Computed values

| Compound | Symmetry | Theory | Result | observed |
|---|---|---|---|---|
| tetragonal Fe5B2P | I4/mcm | DFT (PBE) | formation energy -0.4 eV/atom | - |
| monoclinic NaBiO2 | Pm | HSE06+D3 | theoretical band gap 0.6 eV | - |
| AuCl | Ibam | HSE06 hybrid DFT | theoretical band gap 3.1 eV | - |
| YSnAsP | P4/nmm | r2SCAN meta-GGA | D_calc 5.40 g/cm³; E_compound − E_competing phases 90 meV/atom; atomization energy per atom 4.29 eV/atom; DOS at the Fermi level 0.15 per eV per atom | - |
| rock-salt rubidium hydride | Fm-3m | r2SCAN+rVV10 | mean atomic volume 26 Å³/atom | volume = 27.50 Å³/atom (diffraction) |
| rhombohedral NaNbS3 | R-3 | r2SCAN+rVV10 | formation energy -1.2 eV/atom | - |
| cubic ordered Sc3Mg0.5Zn0.5N | Fm-3m | r2SCAN meta-GGA | formation energy -1.0 eV/atom | - |
| monoclinic AgInF4 | C2/c | r2SCAN meta-GGA | D_calc 5.73 g/cm³; E_compound − E_competing phases 45 meV/atom; atomization energy per atom 3.69 eV/atom | - |